At the r2SCAN+rVV10 level, NaBa2La5Zn18Si6 (P4/mmm) shows an average volume per atom of 21.0 Å^3/atom.
According to r2SCAN, YTi3O6 (C2/m) (no spin) has an average volume per atom of 12.2 Å^3/atom.
As measured, BaO2 (I4/mmm) has a volume of 16.33 Å³/atom (diffraction). At the r2SCAN+rVV10 level, BaO2 (Pnma) shows an average volume per atom of 16.3 Å^3/atom.
According to r2SCAN, MnNiAl2 (I4/mmm) has an average volume per atom of 12.7 Å^3/atom.
According to r2SCAN+rVV10, rock-salt SnAs (Fm-3m) has an average volume per atom of 23.4 Å^3/atom.
According to r2SCAN, Ba8Pd15B (R3m) has an average volume per atom of 22.1 Å^3/atom.
At the r2SCAN level, RePt (R-3m) shows an average volume per atom of 14.8 Å^3/atom.
According to r2SCAN, Ti2Os (I4/mmm) has an average volume per atom of 15.3 Å^3/atom.
At the r2SCAN+rVV10 level, Ge(SeO3)2 (Pa-3) shows an average volume per atom of 12.9 Å^3/atom.
At the r2SCAN level, Hf6Ge7Se7 (I4/mmm) shows an average volume per atom of 19.4 Å^3/atom.
According to r2SCAN, CaLa2Ga (P4/mmm) has an average volume per atom of 30.5 Å^3/atom.
When NiSi (Pnma) is measured, the volume is 12.15 Å³/atom (diffraction). According to r2SCAN, B2 NiSi has an average volume per atom of 11.0 Å^3/atom.
According to HSE06, Ga2B2O5 (C2/c) has an average volume per atom of 13.7 Å^3/atom.
At the HSEsol level, Mg12Cd5Zn12GeSe30 (Cm) shows an average volume per atom of 24.9 Å^3/atom.
At the r2SCAN level, TiSi2O6 (Pbcn) shows an average volume per atom of 11.5 Å^3/atom.
At the r2SCAN+U level, TlCa5Co2(SeO3)8 (C2) shows an average volume per atom of 16.2 Å^3/atom.